With r2SCAN+SOC, we obtain for an isolated sheet of HfSe2 (both in-plane lattice constants changed by +1%) a calculated Eg^dir of 1.450 eV.

With PET-MAD-S 1.6 (machine-learned potential), we obtain for TiPt3Si4 (Pm) (remark: without LO-TO splitting) a highest phonon wavenumber at q = 0 (without LO–TO splitting) of 395 cm⁻¹.

Calculations on In2Sc3N5 (Immm) with PET-OMAD-S (machine-learned potential) yield a polycrystalline shear modulus in the Voigt-Reuss-Hill approximation of 113.6 GPa and an isotropic Young's modulus in the Voigt–Reuss–Hill (VRH) scheme of 283.9 GPa.

Calculations on MnHgTe2 (R3m) with GGA-PBE (remark: not the ground state; doubtful) yield an electronic density of states near the Fermi level (within about 0.2 eV) of 0.144 states/eV per atom and a spin polarisation of the electronic states near the Fermi level of -18.21 %.

Calculations on Nb2SiN (P4/mmm) with GGA-PBEsol yield a mean atomic volume of 13.8 Å^3/atom.

With GGA-PBE, we obtain for filled skutterudite BaFe4Sb12 a density ρ of 7.649 g/cm3, a ⟨dNN⟩ of 2.630 Å, a lattice parameter a of 9.248 Å and an average distance from the Ba site to its 12 nearest neighbors of 3.475 Å. Experiment gives it a = 9.18 Å (powder, 3 K, diffraction).

Calculations on MnPbO3 (R3c) with MACE-MPA-0 (machine-learned potential) (remark: not the ground state) yield a mean atomic volume of 12.5 Å^3/atom.

Calculations on LuTaO4 (P2_1) with GGA-PBE (remark: doubtful) yield a hole effective mass (harmonic mean over directions) of 4.118 mₑ.